DFT results

- Li2 Na1 Sb1 [Fm-3m, #225]: HSE06 calculated E<sub>g</sub>^dir 2.47 eV
- B1 P1 S4 [I222, #23]: r²SCAN+rVV10 calculated E<sub>g</sub>^dir 2.40 eV; vs experimental value: B1 P1 S4 (alloy, Ibam): band gap = 3.3 eV (UV-vis-NIR spectroscopy)
- Na1 O6 Te1 V1 [Ima2, #46]: r²SCAN+U calculated E<sub>g</sub>^dir 2.28 eV
- Cd2SeS [Pmc21]: HSE06 calculated E<sub>g</sub>^dir 1.84 eV
- Rb2NaVO4 [P21/m]: HSE06 calculated E<sub>g</sub>^dir 5.75 eV
- monoclinic ScOF: HSE06 calculated E<sub>g</sub>^dir 6.55 eV
- K2 O3 Zr1 [C2/m, #12]: r²SCAN+rVV10 calculated E<sub>g</sub>^dir 4.76 eV
- B1 Ba2 H4 P1 [P6<sub>3</sub>mc, #186]: r2SCAN calculated E<sub>g</sub>^dir 1.62 eV
- KNaS [Pnma]: HSE06 calculated E<sub>g</sub>^dir 3.70 eV
- Bi1 O2 Tl1 [C2/c, #15]: HSE06 calculated E<sub>g</sub>^dir 2.77 eV
- As1 Cl5 Mg4 [Cmmm, #65]: HSE06 calculated E<sub>g</sub>^dir 3.39 eV
- Ag1 Na3 O2 [Ibam, #72]: r2SCAN calculated E<sub>g</sub>^dir 1.70 eV
- defect chalcopyrite HgAl<sub>2</sub>Se<sub>4</sub>: HSE06+D3 calculated E<sub>g</sub>^dir 2.56 eV, density 5.51 g/cm3, formation energy ΔE<sub>cp</sub> relative to the most competing phases 7 meV atom⁻¹; vs experimental value: HgAl2Se4 (spinel, Fd-3m): density = 6.06 g/cm³ (metastable high-pressure phase, X-ray density)
- As2 Be1 Ca2 [Ibam, #72]: HSE06 calculated E<sub>g</sub>^dir 1.58 eV
- CuAlGeSe4 [I-4]: HSE06 calculated E<sub>g</sub>^dir 2.18 eV
- Bi1 O8 P2 Y1 [I-4m2, #119]: HSE06 calculated E<sub>g</sub>^dir 6.25 eV